DFT results

compound	space group	system	method	remark	result	lab value
AlN	P63/mmc	+0.75% uniaxial strain along [11-20]	PBEsol	without LO-TO splitting	highest Γ-point phonon frequency 783 cm⁻¹	AlN (F-43m): highest zone-centre phonon 646 cm⁻¹ (film, infrared spectroscopic ellipsometry)
fluorite-type CuAl2	-	+3% biaxial strain in the (001) plane, other dimensions held	SCAN	-	density of states N(E) averaged over approximately EF ± 0.2 eV 0.280 states/eV per atom; ⟨vF⟩ 11.62 10⁵ m/s	-
tetragonal TiCrCN	P4/mmm	-	LDA	not the ground state	net magnetic moment μ 0.35 Bohr magnetons per atom	-
tetragonal SnZrSr2O6	P4/mmm	-	LDA	-	D_calc 5.950 g/cm3; mean NN distance 2.193 Å; lattice constant a 5.734 Å; c-axis length 4.084 Å; average distance from the Sr site to its 12 nearest neighbors 2.874 Å	-
monoclinic HfMg4SiO8	C2/m	-	r²SCAN	doubtful	reciprocal of the direction-averaged inverse hole effective mass 3.243 mₑ	-
hexagonal SnGe	P6_3mc	-	MACE-MPA-0 (machine-learned potential)	-	atomic volume 28.6 Å³ per atom	-
rhombohedral Sn2Ag3Co3	R3m	no spin	LDA	-	density of states N(E) averaged over approximately EF ± 0.2 eV 1.290 states/eV per atom	-
Si3P4	I-43d	-	AM05	doubtful	density of states N(E) averaged over approximately EF ± 0.4 eV 0.296 states/eV per atom	-